DFT results

At the vdW-DF-C09 level, SnMgO$_{2}$ (Imma) shows a calculated E$_{gap}$ of 1.58 eV.
At the PBE0@PBE level, CsGeI3 (P4/mbm) (on the lattice of CsSnI3) shows a calculated lowest direct bandgap of 2.145 eV. In the lab, unstrained CsGeI3 (R3m) shows a band gap of 1.6 eV.
According to DFT (PBEsol), gallium tantalate (I4$_{1}$/amd) has a bulk modulus of 249 GPa.
At the DFT-LDA level, Fe$_{2}$PBr (P4mm) (ferromagnetic) shows a magnetization M of 1.10 μB/atom.
At the r2SCAN+SOC level, Ni$_{3}$Sn$_{4}$ (C2/m) shows an atomic volume of 17.7 Å³ per atom. In the lab, it shows a volume of 17.86 Å³/atom (diffraction).
At the DFT (PBE) level, anatase-type tin dioxide shows a formation enthalpy of -1.59 eV/atom. Experiment gives SnO2 (tetragonal, P42/mnm) a formation enthalpy of -577.63 kJ/mol (298 K).
At the MACE-MPA-0 (machine-learned potential) level, LiBaAs (P$\bar{6}$m2) shows a formation enthalpy of -0.95 eV/atom.
According to DFT-LDA, SnGeO$_{4}$ (P$\bar{3}$m1) ((0001) in-plane biaxial strain of +1%) has an atomic volume of 12.1 Å³ per atom.
At the DFT-LDA level, Tl$_{5}$Cl$_{4}$I (P4/mmm) shows a calculated E$_{gap}$ of 1.99 eV.
According to DFT (PBEsol), CoPtB (Fmmm) has a calculated E$_{gap}$ of 0.00 eV.
According to DFT (PBEsol), AlB$_{3}$As$_{4}$ (P$\bar{4}$3m) (remark: without LO-TO splitting) has a highest-frequency Γ mode without LO–TO splitting of 633 cm⁻¹.
At the DFT (PBEsol) level, SnSi$_{3}$ (P$\bar{4}$m2) shows a lowest zone-center optical phonon frequency (negative if imaginary) of 91.97 cm⁻¹.
At the PET-OMat-S (machine-learned potential) level, Na$_{2}$H$_{2}$AsCl (Pm) shows an atomic volume of 20.4 Å³ per atom.
At the DFT (PBEsol) level, MoGeSi (I4mm) ((110) in-plane biaxial strain of +1.2%) shows a perpendicular strain ε$_{⊥}$ along the (110) normal of -0.425 %.
According to r2SCAN meta-GGA, Cu$_{2}$OSe (P$\bar{4}$m2) has a DOS near E$_{F}$ (about ±0.2 eV) of 0.435 states/eV per atom and a mean Fermi speed of 4.644 10⁵ m/s.
At the DFT (PBE) level, CSi$_{3}$ (Fmm2) shows a theoretical density of 2.540 g/cc, an average nearest-neighbor distance ⟨d$_{NN}$⟩ of 1.954 Å, a length of lattice vector a of 3.400 Å, a lattice parameter b of 8.895 Å, a lattice parameter c of 8.322 Å and an average distance from the C site to its 4 nearest neighbors of 1.958 Å.
According to DFT (PBEsol), SnGe$_{5}$Si$_{10}$ (P1) has a length of lattice vector a of 6.818 Å, a lattice parameter b of 7.873 Å, a lattice parameter c of 7.873 Å, a theoretical density of 3.668 g/cc and an average nearest-neighbor distance ⟨d$_{NN}$⟩ of 2.377 Å.
According to DFT (PBEsol), a sheet of BiTaSe4 (+0.5% uniaxial strain in its plane, at right angles to a shortest lattice vector) has a work function of 5.64 eV.
At the HSE03 level, magnesium iron hydride (Fm$\bar{3}$m) shows a calculated lowest direct bandgap of 3.888 eV.
According to DFT (PBE), B1 scandium arsenide ((001) biaxial strain, ε$_{∥}$ = +2%, ε$_{⊥}$ = 0) has an average nearest-neighbor distance ⟨d$_{NN}$⟩ of 2.744 Å, a shortest As–neighbor distance in the first coordination shell of 2.744 Å and a maximum distance from As to its first-shell neighbors of 2.799 Å.
At the GFN1-xTB (tight binding) level, Si$_{5}$C$_{4}$Sn (R3m) (external pressure of 4.5 GPa) shows a DOS near E$_{F}$ (about ±0.2 eV) of 0.134 states/eV per atom.
At the DFT (PBE) level, Pt$_{2}$GeSi (Pmn2$_{1}$) ((010) in-plane biaxial strain of -1.5%) shows a length of lattice vector a of 3.600 Å, a lattice parameter b of 5.907 Å, a lattice parameter c of 5.991 Å, a theoretical density of 12.80 g/cc, an average nearest-neighbor distance ⟨d$_{NN}$⟩ of 2.488 Å and a shortest Ge–neighbor distance in the first coordination shell of 2.537 Å.
At the DFT (PBEsol) level, GaAlP$_{2}$ (P3m1) shows a theoretical density of 3.247 g/cc, an average nearest-neighbor distance ⟨d$_{NN}$⟩ of 2.359 Å, a length of lattice vector a of 3.847 Å, a lattice parameter c of 18.99 Å and an average distance from the P site to its 4 nearest neighbors of 2.362 Å.
According to DFT (PBEsol), NbWV$_{2}$O$_{8}$ (Cmm2) ((100) in-plane biaxial strain of +1.2%) has a magnetization M of 0.23 μB/atom.